Dy2Al3Si2 (C2/m): theory against experiment

Volume. Calculations give 18.87 Å³/atom with DFT-r2SCAN. In the lab it is 18.85 Å³/atom (diffraction) and 18.78 Å³/atom (diffraction).